DFT results

DFT (PBEsol) predicts that Li2RbSbCl6 (space group R-3) has a CBM effective mass of 0.96 m_e. DFT (r2SCAN) predicts that Ta2Mg2O7 (space group C2/m) has a CBM effective mass of 1.81 m_e. DFT (PBEsol) gives CsBrCl2 (space group P63/mmc) (+2% biaxial strain in the (0001) plane) a CBM effective mass of 1.80 m_e. DFT (r2SCAN) gives BaYLiSSe2 (space group Cmcm) a CBM effective mass of 0.46 m_e. DFT (r2SCAN) predicts that NaF2H (space group R-3m) has a CBM effective mass of 0.62 m_e. DFT (r2SCAN) predicts that AlGaFe (space group I4mm) (remark: doubtful: the gap is so narrow that the bands may be inverted) has a CBM effective mass of 2.12 m_e. rVV10 predicts that C26H8Br2F14N2O4 (space group P-1) (remark: doubtful: two programs disagree under rVV10) has a CBM effective mass of 3.39 m_e. r2SCAN+D3(BJ) gives C4H8N2O2Se (space group P-1) (-1.5% uniaxial strain along [010]) (remark: doubtful) a CBM effective mass of 3.79 m_e. hybrid DFT (HSE06) gives Cd2Mg2RbKCs2Sb4 (space group Fmm2) (+1.2% uniaxial strain along [100]) a CBM effective mass of 0.18 m_e. rev-vdW-DF2 predicts that Hf3S5Se (space group Cm) (+2.25% shear strain between [010] and [100]) (remark: doubtful) has a CBM effective mass of 0.54 m_e. DFT (PBEsol) predicts that chalcopyrite-type ZnSiP2 has a CBM effective mass of 0.34 m_e. Measurements on it find an electron mass of 0.11 m_e (300 K, Hall effect). r2SCAN+D3(BJ) gives Al4Ga4TeSe7 (space group P3m1) (+0.75% biaxial strain in the (0001) plane) a CBM effective mass of 0.57 m_e. DFT (r2SCAN) gives Mo2Ag2O7 (space group P-1) (+2% biaxial strain in the (100) plane) (remark: doubtful: the cell isn't fully relaxed) a CBM effective mass of 1.98 m_e. MS2 gives SnTl2SeTe (space group P21/m) a CBM effective mass of 0.18 m_e. DFT (r2SCAN) gives Li4HF3 (space group Pm-3m) (+0.75% uniaxial strain along [111]) (remark: doubtful: the differences between the cells may be largely numerical noise or rounding) a CBM effective mass of 1.30 m_e. GFN1-xTB (tight binding) predicts that MoSe2 (space group P-6m2) (at 4 GPa) (remark: doubtful: it relaxed to a cell whose proportions differ from the given one's by over 8%) has a CBM effective mass of 0.85 m_e. Experiment gives MoSe2 (1H monolayer, P63/mmc) an electron mass of 0.8 m_e (monolayer, temperature dependence of Shubnikov-de Haas oscillation amplitude). DFT (PBEsol) gives Zn3MgO4 (space group Pmc21) a CBM effective mass of 0.21 m_e. DFT-LDA gives NbScBa2O6 (space group Amm2) (remark: doubtful) a CBM effective mass of 1.04 m_e. BLYP+D3(BJ) predicts that cubic perovskite SnSrO3 (+1.5% biaxial strain in the (111) plane) (remark: doubtful: the gap is so narrow that the bands may be inverted) has a CBM effective mass of 0.12 m_e. DFT-LDA predicts that α-GeSe (space group Pnma) (+1.5% uniaxial strain along [010], other dimensions held) (remark: doubtful) has a CBM effective mass of 0.22 m_e. DFT (PBEsol) predicts that AlGa2InAs4 (space group Pm) (-0.75% uniaxial strain along [100]) (remark: doubtful: the gap is so narrow that the bands may be inverted) has a CBM effective mass of 0.03 m_e. DFT (r2SCAN) predicts that AlB6P7 (space group R3) has a CBM effective mass of 0.33 m_e. hybrid DFT (HSE06) gives GaY2ScN4 (space group Cmmm) (on the lattice of ScIn2GaN4) a CBM effective mass of 0.28 m_e. GLLB-SC predicts that HfSiO4 (space group I41/amd) (+1% uniaxial strain along [001]) (remark: doubtful: the result may have an error that comes from the set-up or the analysis) has a CBM effective mass of 1.98 m_e. r2SCAN+D3(BJ) predicts that ZrTeBrI (space group R3m) has a CBM effective mass of 1.66 m_e. hybrid DFT (HSE06) predicts that ZnCd2Mg3Te6 (space group P3m1) has a CBM effective mass of 0.15 m_e. DFT-LDA predicts that C14H12Cl6Si2 (space group P-1) (at 1.5 GPa) has a CBM effective mass of 1.62 m_e. hybrid DFT (HSE06) gives Al5PSb4 (space group R3m) (+1.5% biaxial strain in the (0001) plane, other dimensions held) a CBM effective mass of 0.17 m_e. HISS predicts that C14H18Ag2Cl4N2 (space group C2/m) (remark: doubtful) has a CBM effective mass of 1.59 m_e. r2SCAN+D3(BJ) gives Al3Ga5TeSe7 (space group P3m1) a CBM effective mass of 0.52 m_e. DFT (r2SCAN) gives NiCuSbS3 (space group P212121) (+1% biaxial strain in the (001) plane, other dimensions held) a CBM effective mass of 0.58 m_e. LAK gives Cd3PbSeTe3 (space group R3m) a CBM effective mass of 0.17 m_e.